Calculated properties

1. Nb2RhAl3 (P63/mmc): LDA (VWN) (remark: doubtful: the average over energy may be far from the value at the Fermi level itself, and can even change the other way) average DOS within approximately ±0.4 eV of the Fermi level 0.585 states/eV per atom
2. antiperovskite Cr3GaN: mBEEF average DOS within approximately ±0.4 eV of the Fermi level 0.856 states/eV per atom
3. Ni6ZnAl8 (R-3, No. 148), Cd incorporated on the Al sublattice (11-fold site), 1/16 substitution: HISS average DOS within approximately ±0.4 eV of the Fermi level 0.244 states/eV per atom
4. Y2NbIr3 (P63/mmc), Sc substituting for Y, 1 in 12: DFT-r2SCAN average DOS within approximately ±0.4 eV of the Fermi level 0.631 states/eV per atom
5. Sr2NiGe (R3m, No. 160): DFT-PBEsol average DOS within approximately ±0.4 eV of the Fermi level 0.847 states/eV per atom
6. Ca3Au4Ge2 (C2/m), neutral Ge vacancy, 36-atom cell: DFT-r2SCAN average DOS within approximately ±0.4 eV of the Fermi level 0.417 states/eV per atom
7. SrAuAs (P-6m2), neutral O interstitial, 36-atom cell: DFT-r2SCAN average DOS within approximately ±0.4 eV of the Fermi level 0.102 states/eV per atom
8. Mn5Al8 (R3m, No. 160): DFT (LDA) (remark: doubtful) average DOS within approximately ±0.4 eV of the Fermi level 0.663 states/eV per atom, spin polarization around the Fermi energy -13.31 %, largest on-site spin moment 1.309 μ_B
9. orthorhombic PVO4 (Cmcm, No. 63): DFT-PBEsol (remark: not the ground state) average DOS within approximately ±0.4 eV of the Fermi level 0.454 states/eV per atom, spin polarization around the Fermi energy 99.97 %, largest on-site spin moment 1.603 μ_B [experiment: ordered moment = 0.8 μB (for V, 2 K, neutron powder diffraction)]
10. TaV2Ge6 (C222, No. 21), Mo incorporated on the vanadium sublattice, 1/8 substitution: DFT-r2SCAN average DOS within approximately ±0.4 eV of the Fermi level 0.416 states/eV per atom
11. Ru2Co3Cu5 (P-6m2): OFR2 average DOS within approximately ±0.4 eV of the Fermi level 0.777 states/eV per atom, spin polarization around the Fermi energy -11.48 %, largest on-site spin moment 1.531 μ_B
12. TaW2Mo (Imm2, No. 44), neutral Ta monovacancy, supercell size: 36 atoms: DFT-PBEsol average DOS within approximately ±0.4 eV of the Fermi level 0.547 states/eV per atom